Simulation summary

| Crystal | Space group | Case | Method | Result | experiment |
|---|---|---|---|---|---|
| cubic Zr$_2$C | No. 227 | - | DFT (r2SCAN) | bulk modulus 133 GPa | - |
| ThMnSi | No. 62 | - | SCAN | formation energy -0.52 eV per atom | - |
| alpha-Mn$_2$O$_3$ | No. 61 | - | r²SCAN+U | volume 10.6 Å³ per atom | volume = 10.44 Å³/atom (diffraction) |
| SrBe$_2$P$_2$ | No. 139 | - | HSE06 with spin-orbit coupling where it matters, averaged at 300 K, over all directions | mean hole mass in HSE06 0.42 mₑ | - |
| LaNiGa$_2$ | No. 63 | - | DFT (r2SCAN) | density 7.09 g/cm³; energy above competing phases 8 meV/atom; cohesive energy 4.23 eV/atom; states at Fermi level 0.76 per eV per atom | - |
| NaBa$_4$Sb$_3$ | No. 62 | - | the study of doping limits (r²SCAN+rVV10, against HSE06's band edges) | n-type doping limit below the conduction-band bottom -0.11 eV | - |
| AgAlSeS | P1 | Be on Al's site | r²SCAN+rVV10, against HSE06's band edges | dopant acceptor level above the valence-band top 0.55 eV; defect's deepest level, from the nearer band edge 0.55 eV | - |
| BiRuO$_3$(SeO$_4$) | No. 147 | - | r²SCAN+rVV10 | largest atomic moment 1.32 μB; magnetisation 0.00 T; lead of parallel spins over the best other order -258 meV per magnetic atom | - |
| La$_{31}$SnO$_{32}$Se$_8$S$_{16}$ | No. 8 | - | DFT (r2SCAN) | energy above competing phases 19 meV/atom; cohesive energy 6.29 eV/atom | - |
| Ca$_4$NdV$_3$O$_{13}$(01$\bar{1}$1) slab | No. 147 | on: anion | r²SCAN+U | adsorption energy of H on an anion -0.83 eV | - |
| TiTaFeCoAs2 | Pmn21 | - | DFT-PBEsol | volume 14.6 Å³ per atom | - |
| Hf$_3$NiAl$_8$ | No. 12 | - | DFT (r2SCAN) | bulk modulus 123 GPa | - |
| CsTa₄Ru₇Ge₂As₄ | I4̄m2 | - | r²SCAN+rVV10 | net magnetic moment 0.00 μB per atom | - |
| Tm$_3$Ni$_6$Cu$_2$ | No. 229 | - | a learned potential, on a structure that the potential relaxed and DFT didn't | volume by a learned potential, on a structure that it relaxed and DFT didn't 14.96 Å³ per atom; formation energy by a learned potential, on a structure that it relaxed and DFT didn't -0.358 eV per atom; energy above rivals by a learned potential, on a structure that it relaxed and DFT didn't 42 meV per atom | - |
| Ba$_3$Ta$_2$O$_8$(01$\bar{1}$5) slab | No. 166 | - | DFT (r2SCAN) | surface energy 0.61 J/m² | - |
| Rb12Zn17SnS24 | C2 | - | DFT (r2SCAN) | volume 24.5 Å³ per atom | - |